Computed values

HISS run on InAlSi₂S₆ (Cm) finished: theoretical smallest direct gap = 2.868 eV
PBEsol+D3(BJ) run on AgNO3 (R-3c) finished: volume = 12.4 Å³/atom; vs measured: AgNO3 (Pbca): volume = 12.97 Å³/atom (diffraction)
PBEsol run on L12 GaFe₃ (Pm3̄m), +3% shear strain between [001] and [110] finished: density of states within about 0.2 eV of the Fermi level = 0.563 states/eV per atom, mean Fermi velocity = 2.599 10⁵ m/s, spin polarisation near the Fermi level = -0.76 %, largest spin moment on one atom = 2.341 μB, energy relative to the unstrained cell = 4.437 meV/atom, shear stress = 4.070 GPa; vs measured: unstrained GaFe3 (Fm-3m): ordered moment = 2.5 μB (for Fe)
PET-OMat-S (machine-learned potential) run on ordered AlTe₀.₅S₀.₅ (R3m) (remark: doubtful: it relaxed to a cell whose proportions differ from the given one's by over 8%; without LO-TO splitting) finished: highest zone-center phonon frequency = 339 cm-1
r²SCAN run on SbInS₃ (R3c) finished: mean electron effective mass = 2.16 m_e
HISS run on cubic Mg₂Si finished: theoretical smallest direct gap = 2.918 eV; vs measured: smallest direct gap = 2.17 eV
LDA run on barium calcium selenide (Ba₂CaSe₃) (P3̄m1) finished: elastic constant C13 = 35.42 GPa, elastic constant C33 = 74.53 GPa, elastic constant C44 = 37.93 GPa, Poisson's ratio (Hill average) = 0.263, longitudinal speed of sound in a polycrystal = 4.093 km/s, transverse speed of sound in a polycrystal = 2.322 km/s
LDA run on Mg₂CdSe₂Te (Cmc2₁) (remark: doubtful: it includes the strain energy of another functional's geometry) finished: formation energy = -0.86 eV/atom
r²SCAN run on Ga₂B₂N₂SbAs (Cm) finished: mean distance from Sb to its 3 nearest neighbours = 2.208 Å, mean distance from As to its 3 nearest neighbours = 2.079 Å
r²SCAN+D3(BJ)-ATM run on Sc₃K₃Te₅Se (Cm) finished: mean electronic relative permittivity = 6.839, long-wavelength refractive index (mean over directions) = 2.615
HSE06 run on Gd₂AsO₂ (I4/mmm) finished: formation energy = -2.71 eV/atom
PBEsol run on intermetallic CdAu₅Al (P4/mmm) finished: volume = 17.7 Å³/atom
r²SCAN run on LaSF (R3̄m) finished: formation energy = -3.38 eV/atom
r²SCAN run on tantalum niobium antimonide (TaNb₂Sb₃) (I4₁md) finished: theoretical band gap = 0.00 eV
HSE06 run on CaSiSeO₆ (P312), on the lattice of CaGeSeO6 finished: lowest optical phonon at the zone centre (negative if imaginary) = 172.9 cm⁻¹
PBEsol run on nickel aluminum silicide (Ni₆AlSi) (P4/mmm) (remark: without LO-TO splitting) finished: highest zone-center phonon frequency = 342 cm-1